Calculated properties

DFT-r2SCAN gives Li2InGaSe4 (I-4) (+2% uniaxial strain along [001]) an energy relative to the unstrained structure of 0.838 meV/atom and an applied uniaxial stress (σ > 0 for tension) of 0.559 GPa.
PET-OMAD-S (machine-learned potential) gives In₂Al₂NP₃ (Pmm2, orthorhombic) ([010] axis strained uniaxially by +1.5%) a cell volume per atom of 19.9 Å³ per atom.
HSEsol predicts that InCuSn (F4̄3m, cubic) has an average DOS within approximately ±0.2 eV of the Fermi level of 0.309 states/eV per atom, a mean Fermi speed of 13.15 10⁵ m/s, a Hill shear modulus of 27.27 GPa, a Young's modulus E in the Hill approximation of 72.73 GPa, an elastic modulus C11 of 112.4 GPa and an elastic modulus C12 of 52.95 GPa.
DFT-PBEsol predicts that TaTiSi₂C₄ (P3m1, trigonal) has an E_form of -0.07 eV atom⁻¹.
DFT-r2SCAN predicts that MgZrIrCo (F4̄3m, cubic) (-1.5% isotropic strain within the (110) plane) has a softest optical mode frequency at q = 0 (negative if unstable) of 175.8 1/cm.
WC gives Ca₂Cu₂SiGe (P6̄m2, hexagonal) an average DOS within approximately ±0.2 eV of the Fermi level of 0.807 states/eV per atom.
PET-OMat-S (machine-learned potential) gives VMnGa (I4mm, tetragonal) ([001] axis strained uniaxially by -0.75%) (remark: without LO-TO splitting) a highest phonon wavenumber at q = 0 (without LO–TO splitting) of 313 1/cm.
DFT-HSE06 predicts that GaAl₆N₃As₄ (C2/m, monoclinic) has a cell volume per atom of 15.5 Å³ per atom.
DFT-HSE06 predicts that YInOSe₂ (P4/nmm, tetragonal) has a cell volume per atom of 21.2 Å³ per atom.
DFT-r2SCAN gives La₂Co₂I (P6̄m2, hexagonal) an out-of-plane (c-axis) ρλ product of 984.0 10⁻¹⁶ Ω m².
DFT-HSE06 predicts that Ba₂Ag₃P (Pmm2, orthorhombic) has a computed VBM–CBM gap of 0.00 eV.
r2SCAN-L gives InSb-IV (Cmcm) (remark: doubtful: it relaxed to a cell whose proportions differ from the given one's by over 8%) a cell volume per atom of 29.0 Å³ per atom. Experiment gives InSb (F-43m) a volume of 33.85 Å³/atom (diffraction).
DFT-HSE06 predicts that SnSTe (F4̄3m, cubic) has a cell volume per atom of 29.1 Å³ per atom.
rev-vdW-DF2 gives silicon carbide (Cmmm, orthorhombic) (-0.8% isotropic strain within the (001) plane) (remark: without LO-TO splitting) a highest phonon wavenumber at q = 0 (without LO–TO splitting) of 1424 1/cm. As measured, unstrained SiC (3-layer polytype, F-43m) has a highest zone-centre phonon of 795 cm⁻¹ (Raman).
PBEsol+SOC gives NaICl₆ (R3̄, rhombohedral) (remark: doubtful) a hole effective mass (harmonic mean over directions) of 4.343 m_e.
DFT-PBEsol predicts that aluminum arsenate (Fd3̄m, cubic) has an electron effective mass of 0.34 m_e.
PET-OMat-S (machine-learned potential) gives MgBi₂O₆ (P4₂/mnm, tetragonal) (+1% isotropic strain within the (001) plane) (remark: without LO-TO splitting) a highest phonon wavenumber at q = 0 (without LO–TO splitting) of 608 1/cm.
DFT-HSE06 predicts that zinc-blende ZnTe (+1.6% [111] uniaxial strain, lateral dimensions fixed) has a computed VBM–CBM gap of 2.12 eV. Experiment gives unstrained ZnTe (sphalerite, F-43m) a band gap of 2.2 eV.
PET-OMat-S (machine-learned potential) gives YNi2Si2 (I4/mmm) an E_form of -0.86 eV atom⁻¹.
DFT-HSE06 gives MnAu₂ (I4/mmm, tetragonal) (at the lattice parameters of TiAu₂) a computed VBM–CBM gap of 0.00 eV.
MACE-MPA-0 (machine-learned potential) predicts that In2Ge2Te7 (Fd-3m) has a softest optical mode frequency at q = 0 (negative if unstable) of -43.33 1/cm.
PET-OMat-S (machine-learned potential) gives Ti₂Ni₂GeSi (R3m, rhombohedral) a B_0 of 150 GPa.
optB88-vdW gives Ba₂CuNiO₄ (C2/m, monoclinic) (-3% isotropic strain within the (001) plane) a maximum atom-resolved spin moment of 0.445 μ_B.
DFT-PBEsol predicts that K₄H₃F (I4/mmm, tetragonal) has an E_form of -0.84 eV atom⁻¹.